Calculated properties

When C15 ZrZn2 in Fd-3m is calculated with r2SCAN (remark: doubtful: it includes the strain energy of another functional's geometry), the formation enthalpy is -0.32 eV atom⁻¹. As measured, ZrZn2 (Fd-3m) has a formation enthalpy of -148 kJ/mol (298 K).

We ran revTPSS on CuCs2AsBr6 in P4/mmm, tetragonal (remark: doubtful: it includes the strain energy of another functional's geometry) and found that its formation enthalpy is -1.02 eV atom⁻¹.

We ran PBE on Mg3HgS4 in P3m1, trigonal and found that its formation enthalpy is -1.09 eV atom⁻¹.

When SrWO3 in Pm-3m is calculated with r2SCAN, the formation enthalpy is -2.58 eV atom⁻¹.

When LiBeSb in P63mc is calculated with PET-MAD-S 1.6 (machine-learned potential), the formation enthalpy is -0.33 eV atom⁻¹.

We ran MACE-MPA-0 (machine-learned potential) on MoTiCN in R3m, rhombohedral and found that its formation enthalpy is -0.78 eV atom⁻¹.

When Co2RuNb in Pmm2, orthorhombic is calculated with r2SCAN (remark: doubtful: it includes the strain energy of another functional's geometry), the formation enthalpy is -0.04 eV atom⁻¹.

When Ge2InGaSe5 in P3m1, trigonal is calculated with PBE (remark: doubtful: it includes the strain energy of another functional's geometry), the formation enthalpy is -0.34 eV atom⁻¹.

We ran PBE+U on MnSr2S3O9 in P-1, triclinic and found that its formation enthalpy is -2.35 eV atom⁻¹.

When SbAlNP in R3m, rhombohedral is calculated with PET-MAD-S 1.6 (machine-learned potential), the formation enthalpy is -0.01 eV atom⁻¹.

We ran AM05 on VNaPO5 in C2/c, monoclinic (ferromagnetic) and found that its formation enthalpy is -2.38 eV atom⁻¹.

We ran LAK on AlGaCoPd in P4mm, tetragonal (remark: doubtful: it includes the strain energy of another functional's geometry) and found that its formation enthalpy is -0.43 eV atom⁻¹.

We ran PBE on NbN in P63mc and found that its formation enthalpy is -0.78 eV atom⁻¹. Experiment gives NbN (phase not stated) a formation enthalpy of -235.1 kJ/mol (298 K).

When TaPb2BiO6 in Pmm2, orthorhombic is calculated with LDA (remark: doubtful: it includes the strain energy of another functional's geometry), the formation enthalpy is -1.93 eV atom⁻¹.

When VAgK2S4 in Fddd, orthorhombic is calculated with TPSS (remark: doubtful: it includes the strain energy of another functional's geometry), the formation enthalpy is -0.93 eV atom⁻¹.

We ran PET-OMAD-S (machine-learned potential) on InB5N3As3 in Cm, monoclinic and found that its formation enthalpy is -0.19 eV atom⁻¹.

When a sheet of Bi3SbTe6 is calculated with PET-MAD-S 1.6 (machine-learned potential), the formation enthalpy is -0.23 eV atom⁻¹.

We ran SCAN on BaSb2 in Pa-3, cubic (remark: doubtful: it includes the strain energy of another functional's geometry) and found that its formation enthalpy is -0.26 eV atom⁻¹.

When monoclinic WO3 in P2_1/c, monoclinic is calculated with PBE, the formation enthalpy is -2.17 eV atom⁻¹. In experiments on WO3 (P21/c), the formation enthalpy is -842.9 kJ/mol.

When ZnNiN2Cl2 in Amm2, orthorhombic is calculated with PBE (remark: doubtful: it includes the strain energy of another functional's geometry), the formation enthalpy is 0.29 eV atom⁻¹.

We ran PBEsol on CO2 in C2/c, monoclinic and found that its formation enthalpy is -0.89 eV atom⁻¹.

When FeMnLa2O6 in P4/mmm, tetragonal is calculated with vdW-DF-cx (remark: doubtful: it includes the strain energy of another functional's geometry), the formation enthalpy is -2.78 eV atom⁻¹.

We ran PBE on Y2InGaO6 in P-6m2 (remark: doubtful: it includes the strain energy of another functional's geometry) and found that its formation enthalpy is -2.64 eV atom⁻¹.

When PtMg2 in P6_222, hexagonal is calculated with LDA (remark: doubtful: it includes the strain energy of another functional's geometry), the formation enthalpy is -0.68 eV atom⁻¹. Experimentally, PtMg2 (I4/mcm) has a formation enthalpy of -196 kJ/mol (at 298 K, by solution calorimetry).